Q: What does RPBE give for NaSnP in P63mc (biaxially strained by +2% in the (10-10) plane)?
A: The calculated VBM–CBM gap is 0.6 eV.
Experimentally, unstrained NaSnP (P63mc) has a band gap of 0.95 eV (powder, diffuse reflectance).

Q: What does GW (G₀W₀@PBE) give for H2YGaO4 in Pm (biaxially strained by -3% in the (001) plane)?
A: The calculated VBM–CBM gap is 5.2 eV.

Task: estimate the PBE0@PBE result for HfSnCl8 in P2 (-4.5% uniaxial strain parallel to [100]).
Answer: calculated VBM–CBM gap 4.6 eV

Q: What does PBE0@PBE give for Cs2LiBiBr6 in Fm-3m (-0.5% uniaxial strain parallel to [111])?
A: The calculated VBM–CBM gap is 4.4 eV.

Q: What does HSE06@PBE give for MgCdGa4O8 in F-43m?
A: The calculated VBM–CBM gap is 3.6 eV.

Task: estimate the LAK result for Bi2VAsO8 in I-4.
Answer: calculated VBM–CBM gap 2.9 eV

Q: What does GLLB-SC give for Ta3VO10 in Pm?
A: The calculated VBM–CBM gap is 2.9 eV.

Task: estimate the PBEsol result for YSc2GaN4 in I4/mmm (constrained to the YSc2InN4 lattice).
Answer: calculated VBM–CBM gap 0.5 eV

Task: estimate the PBEsol result for MgCd2ZnS4 in Cm.
Answer: calculated VBM–CBM gap 1.6 eV

Task: estimate the AM05 result for MoGeSi in Pnma.
Answer: calculated VBM–CBM gap 0.0 eV

Q: What does PBEsol give for FeCoPdCu in Pmmm (biaxially strained by +3% in the (001) plane)?
A: The calculated VBM–CBM gap is 0.0 eV.

Q: What does revPBE give for Sn2Ge2SSe2Te in Pm (under 3 GPa)?
A: The calculated VBM–CBM gap is 0.2 eV.

Q: What does r²SCAN+rVV10 give for La2PtGeO6 in R-3 (constrained to the La2PtSiO6 lattice)?
A: The calculated VBM–CBM gap is 0.0 eV.

Task: estimate the PBE result for A-site-ordered perovskite BaLaCo2O6 in P4/mmm.
Answer: calculated VBM–CBM gap 0.0 eV

Q: What does r²SCAN give for Ba2YCu3O8 in P4/mmm (under 4 GPa)?
A: The calculated VBM–CBM gap is 0.0 eV.

Q: What does LDA give for InAlMgO4 in R3m (+3% shear deformation between [11-20] and [0001])?
A: The calculated VBM–CBM gap is 2.7 eV.